- RbPdPb (P21/m): PBEsol E_f -0.23 eV/atom
- 4H-GaN: r2SCAN+rVV10 highest zone-centre vibrational wavenumber excluding the longitudinal-optical (LO) shift 722 cm^-1, frequency of the most intense IR-active mode 555 cm^-1, relative contribution of the strongest band to the total infrared intensity 65 %, integrated molar absorption coefficient of the strongest IR line 1163 km/mol per formula unit, total integrated infrared absorption intensity per unit volume 79.07 km/mol per Å³; vs experiment: GaN (F-43m): highest zone-centre phonon 552 cm⁻¹